Simulation summary

rVV10 predicts that In2 S4 Te1 (C2/m) (remark: without LO-TO splitting) has an ω$_{max}$(Γ) of 326 cm^-1.
rev-vdW-DF2 gives orthorhombic silicon diselenide (Ibam) (at 2 gigapascals) a volume of 24.8 Å^3/atom. When SiSe2 (Ibam) at ambient pressure is measured, the volume is 28.28 Å³/atom (diffraction).
r²SCAN predicts that Ti5Pd (Cmmm) has a ΔE$_f$ of -0.18 eV/atom.
HSEsol+SOC gives BaHOBr (P63mc) (remark: without LO-TO splitting) an ω$_{max}$(Γ) of 3781 cm^-1.
optB88-vdW predicts that La3 Mo1 O6 (R-3) (remark: not the ground state) has a largest local spin magnetic moment μ$_{spin}$ of 2.353 μ_B.
r2SCAN+SOC gives V3Ag4 (P6/mmm) (on the lattice of V3Pd4) a near-Fermi-level density of states (DOS, window half-width ≈ 0.2 eV) of 0.786 states/eV per atom.
r2SCAN+D3(BJ)-ATM gives Ca6ZrSe8 (Fm-3m) an average high-frequency dielectric constant of 5.350, a n$_∞$ (orientational average) of 2.313 and a birefringence (n$_e$ − n$_o$) of 0.000.
PBEsol gives Cu2 Ru1 W1 (I4/mmm) a near-Fermi-level density of states (DOS, window half-width ≈ 0.2 eV) of 0.563 states/eV per atom, an average Fermi velocity of 4.928 10⁵ m/s, a Voigt–Reuss–Hill shear modulus of 76.04 GPa, a Young's modulus (Voigt–Reuss–Hill average) of 207.2 GPa, an elastic constant C$_{11}$ of 339.4 GPa and an elastic constant C$_{12}$ of 272.3 GPa.
r²SCAN gives Ir1 Ti2 (I4/mcm) (remark: without LO-TO splitting) an ω$_{max}$(Γ) of 269 cm^-1.
SevenNet-0 (machine-learned potential) predicts that Co2 Fe1 Ni1 Zr2 (C2/m) has a compression modulus of 165 GPa.
vdW-DF3-opt1 gives pyrite-type silicon dioxide (at 6 gigapascals) (remark: without LO-TO splitting) an ω$_{max}$(Γ) of 821 cm^-1. As measured, SiO2 (P42/mnm) at ambient pressure has a highest zone-centre phonon of 966.2 cm⁻¹ (Raman).
vdW-DF3-opt1 gives Cd4 S1 Se4 Zn1 (Imm2) (+1.5% shear deformation between [100] and [010]) a calculated E$_g$ of 0.44 eV.
PBEsol gives AgLiCdSiS4 (I-4) a volume of 20.8 Å^3/atom.
r2SCAN0+SOC gives MgTiO3 (Pnma) (on the lattice of MgSiO3) a calculated E$_g$ of 5.35 eV. Experiment gives unstrained MgTiO3 (R-3) a band gap of 3.7 eV (298 K).
r²SCAN predicts that Cl1 I1 Na1 (P1) (remark: doubtful) has an effective mass of electrons of 1.46 m₀.
WC gives RbSnInBr6 (P312) a ΔE$_f$ of -1.14 eV/atom.
PBEsol gives Ca1 Cl2 I2 Rb2 (I4/mmm) (at 6 gigapascals) a static ε$_r$ of 6.1.
r2SCAN+D3(BJ)-ATM predicts that Mg2Zn2OTe3 (Cm) has an effective mass of electrons of 0.14 m₀.
r²SCAN predicts that Mg4 S2 Se1 Te1 (R3m) (remark: without LO-TO splitting) has an ω$_{max}$(Γ) of 381 cm^-1.
PBEsol predicts that Fe1 Y3 Zn2 (P4/mmm) has a magnetic moment per atom of 0.19 μ_B/atom.
r²SCAN predicts that Al1 Ca1 In1 Se4 (I-4) has a volumetric mass density of 4.023 g/cm³, a ⟨d$_{NN}$⟩ of 2.494 Å, an a-axis length of 6.679 Å, a unit cell dimension c of 9.212 Å and a ⟨d$_{NN}$⟩ (Ca site, 4-fold coordination) of 2.911 Å.
r2SCAN+rVV10 predicts that Bi2 Ge1 Se1 Te3 (R3m) has a lowest optical-branch frequency at the BZ center (negative for an imaginary mode) of 31.99 cm^-1.
PBEsol predicts that aluminium niobate (F-43m) (remark: doubtful) has a m$_h$* (harmonic average over directions) of 2.308 m₀.
r²SCAN gives cadmium cyanamide (R-3m) (remark: doubtful: differences from other cells or methods may come from unequal k-meshes, smearings or other settings; without LO-TO splitting) an ω$_{max}$(Γ) of 2074 cm^-1.